{"compound": "Co2Ni3Si10", "space_group": "Immm", "method": "DFT (PBEsol)", "calculated electronic band gap [eV]": 0.00}
{"compound": "CrTaN2", "space_group": "Cm", "system": "(010) surface, 4.1-Å-thick slab", "method": "r2SCAN meta-GGA", "remark": "not the ground state", "calculated electronic band gap [eV]": 0.00}
{"compound": "ottemannite ditin trisulfide", "system": "(010) surface, 5.7-Å-thick slab", "method": "DFT (PBEsol)", "calculated electronic band gap [eV]": 1.58, "measured": "bulk Sn2S3 (Pnma): band gap = 1.15 eV (powder, optical measurement)"}
{"compound": "HfTiS4", "space_group": "P2/m", "system": "isolated sheet, 1L nanosheet", "method": "HSEsol", "calculated electronic band gap [eV]": 1.09}
{"compound": "TiPtSe2Te2", "space_group": "Pm", "method": "optB88-vdW", "calculated electronic band gap [eV]": 0.00}
{"compound": "KTiSe2", "space_group": "R3m", "system": "(11-20) surface, 5.6 Å film", "method": "DFT (PBEsol)", "calculated electronic band gap [eV]": 0.00}
{"compound": "HfGeTe4", "space_group": "Cmc21", "system": "(110) surface, 7.7-Å-thick slab", "method": "HSE06@PBE", "calculated electronic band gap [eV]": 1.21, "measured": "bulk HfGeTe4 (Cmc21): optical gap = 0.6 eV (assuming an indirect gap, at room temperature, from a Tauc plot of absorption)"}
{"compound": "Bi2Sb2Se3Te3", "space_group": "Pm", "method": "HSE06@PBE", "calculated electronic band gap [eV]": 0.23}
{"compound": "Hf3TaC4", "space_group": "P4/mmm", "method": "r2SCAN meta-GGA", "calculated electronic band gap [eV]": 0.00}
{"compound": "Ga2PAs", "space_group": "P3m1", "system": "(11-20) surface, 3.9-Å-thick slab", "method": "HSE06@PBE", "calculated electronic band gap [eV]": 2.58, "measured": "bulk Ga2PAs (alloy, F-43m): band gap = 2.0 eV (300 K)"}
{"compound": "In2PAs", "space_group": "I-42d", "system": "(110) surface, 12.9 Å film", "method": "DFT (PBE)", "calculated electronic band gap [eV]": 0.73}
{"compound": "SnSi3", "space_group": "P3m1", "system": "(11-20) surface, hydrogen-terminated film, 4.1 Å thick", "method": "HSE06 hybrid DFT", "calculated electronic band gap [eV]": 3.41}
{"compound": "GaAlN2", "space_group": "Pmn21", "system": "(100) surface, 7.9-Å-thick slab", "method": "HSE06@PBE", "calculated electronic band gap [eV]": 3.52}
{"compound": "rock-salt cadmium monoxide", "system": "(001) surface, 18.8-Å-thick slab", "method": "r²SCAN+rVV10", "calculated electronic band gap [eV]": 0.19, "measured": "bulk CdO (Fm-3m): band gap = 0.84 eV (100 K, thermoreflectance)"}
{"compound": "strontium disilicide", "space_group": "I41/amd", "system": "(110) surface, 6.1-Å-thick slab", "method": "DFT-LDA", "calculated electronic band gap [eV]": 0.00, "measured": "bulk SrSi2 (SrSi2 type, P4332): band gap = 0.04 eV (thermal gap from carrier density at 180-300 K, Hall carrier density)"}
{"compound": "MgCdSn2O6", "space_group": "R3", "method": "RPBE", "calculated electronic band gap [eV]": 1.59}
{"compound": "WMo3S8", "space_group": "Cm", "method": "HSE06 hybrid DFT", "calculated electronic band gap [eV]": 1.35}
{"compound": "monoclinic GaAlO3", "space_group": "C2/m", "system": "(100) surface, 17.7-Å-thick slab", "method": "HSE06@PBE", "calculated electronic band gap [eV]": 5.04, "measured": "GaAlO3 (alloy, R-3c): band gap = 6.45 eV (film, XPS energy-loss onset)"}
{"compound": "CuZn", "space_group": "R-3m", "system": "(11-20) surface, 7.8 Å film", "method": "DFT-LDA", "calculated electronic band gap [eV]": 0.00, "measured": "bulk CuZn (Pm-3m): band gap = 0 eV (metallic, no gap)"}
{"compound": "InGaN2", "space_group": "Cm", "system": "(010) surface, 10.1-Å-thick slab", "method": "HSE06@PBE", "calculated electronic band gap [eV]": 1.81, "measured": "In0.5Ga0.5N (alloy, wurtzite, P63mc): band gap = 1.75 eV (film, 295 K, optical absorption)"}
{"compound": "MgMn6SnGe5", "space_group": "P-6m2", "method": "r²SCAN+rVV10", "calculated electronic band gap [eV]": 0.00}
{"compound": "CdZnNCl", "space_group": "R3m", "system": "(11-20) surface, 5.2-Å-thick slab", "method": "PBE+D3", "calculated electronic band gap [eV]": 1.02}
{"compound": "Ga2AlAs3", "space_group": "P3m1", "system": "(11-20) surface, 6.0-Å-thick slab", "method": "DFT (PBEsol)", "calculated electronic band gap [eV]": 0.19}
{"compound": "plumbous oxide", "system": "isolated sheet", "method": "DFT (PBEsol)", "calculated electronic band gap [eV]": 2.69}